* MnNi3TeSe3 (R3m): MS1 N(E) within ~0.4 eV of E_F 0.616 states/eV per atom
* FrZnI3(010) (Cmc21), 14.7 Å slab: HSEsol calculated smallest direct gap 3.975 eV
* AuCu5Zn2 (Pbam), substitutional silver impurity at the gold site, site fraction 1/4: DFT-r2SCAN ΔE_sub 0.55 eV
* CuAl3 (I4/mmm), substitutional mercury impurity at the aluminum site (site 1 of 2), site fraction 1/24: DFT-r2SCAN ΔE_sub 0.62 eV
* Hf2Zr5C7 (R-3m), neutral vacant carbon site (site 2 of 4), simulation box of 42 atoms: r2SCAN+SOC N(E) within ~0.4 eV of E_F 0.146 states/eV per atom
* As2OS2 (P1), two-dimensional crystal, 1L: rVV10 formation energy -0.46 eV/atom
* Rb2SeCl6 (Fm-3m), neutral vacant rubidium site, simulation box of 36 atoms: DFT-PBEsol calculated largest gap near E_F 2.424 eV, calculated gap between the highest occupied and lowest unoccupied levels 0.000 eV
* Zr3Ni4Bi2Sb2 (I-42m): DFT-r2SCAN volume per atom 20.8 Å3/atom
* Sr3Ga2O6(101) (I4/mmm), 11.3 Å slab: DFT-HSE06 calculated VBM–CBM gap 2.99 eV
* LiLuC2O6 (R-3), substitutional mercury impurity at the lithium site, site fraction 1/4: DD-r2SCANH (remark: doubtful) calculated largest gap near E_F 3.135 eV
* SnPSe3 (Pc), substitutional tellurium impurity at the selenium site (site 6 of 6), doped with 4.17% tellurium: DFT-PBEsol (remark: doubtful: the cells may differ in a second way, such as a distortion that only some of them made, so their differences needn't come from the stated change) calculated largest gap near E_F 1.107 eV, calculated gap between the highest occupied and lowest unoccupied levels 1.107 eV [experiment: undoped SnPSe3 (Pc): band gap = 2.0 eV (77 K)]
* VTa3NbC5 (R3m), Mo substituting for Ta (site 3 of 3), 16.7% Mo: DFT-PBEsol N(E) within ~0.4 eV of E_F 0.404 states/eV per atom